Computed values

With DFT-HSE06, we obtain for B2InN3 [C2/m] a calculated bandgap of 1.3 eV.
With DFT-PBE, we obtain for the tungsten molybdenum oxide WMoO6 [P2_1/m] (-3% strain along [001], no Poisson relaxation) a calculated bandgap of 1.1 eV.
With DFT-PBEsol, we obtain for GeO6Si2 [C222] (+0.8% isotropic strain within the (001) plane) a calculated bandgap of 4.6 eV.
Calculations on AsNb2P2Ta [Cm] with r²SCANh yield a calculated bandgap of 0.0 eV.
With DFT-PBEsol, we obtain for the titanium palladium germanide TiPdGe [P-62m] (-3% uniaxial strain parallel to [11-20]) a calculated bandgap of 0.0 eV.
With DFT-PBEsol, we obtain for GeO4Zr [P2_1/m] (under 6 GPa pressure) (remark: doubtful: it relaxed to a cell whose proportions differ from the given one's by over 8%) a calculated bandgap of 3.5 eV.
With HSEsol, we obtain for BaFe2O8P2 [P-1] (+2.4% uniaxial strain parallel to [010]) a calculated bandgap of 2.7 eV. Experiment gives unstrained BaFe2O8P2 (R-3) an optical gap of 1.5 eV (optical spectroscopy).
Calculations on BiGe2O6Sc [Amm2] with DFT-PBEsol yield a calculated bandgap of 0.0 eV.